DFT results

1. BiSbGeO5 [Cm], +2.4% uniaxial strain along [001]: r2SCAN+SOC volume 14.8 Å³/atom
2. In2Al2N3As [Pmm2]: r2SCAN lowest optical phonon at the zone centre (negative if imaginary) 73.39 cm⁻¹
3. half-Heusler HfCoBi: LDA shear modulus (Hill average) 77.50 GPa, Young's modulus (Hill average) 198.3 GPa, elastic constant C11 285.0 GPa, elastic constant C12 82.36 GPa, elastic constant C44 64.71 GPa
4. Nb$_2$Ni$_3$Pt [C2]: r2SCAN bulk modulus 226 GPa
5. wolframite-type GaTaO$_4$ [P2/c], under uniaxial strain of -0.5% in the [100] direction: r2SCAN energy relative to the unstrained cell 0.173 meV/atom, uniaxial stress, positive in tension -1.038 GPa
6. orthorhombic Sb$_2$S$_3$: r2SCAN+D3(BJ) volume 24.6 Å³/atom [measured: volume 24.30 Å³/atom (diffraction)]
7. SrCaZr$_2$N$_4$ [P4mm], lattice fixed to that of SrCaTi$_2$N$_4$: r2SCAN0 computed band gap 3.18 eV
8. LaPt$_2$GaGe [I4mm]: PBEsol (remark: without LO-TO splitting) highest zone-center phonon 227 cm-1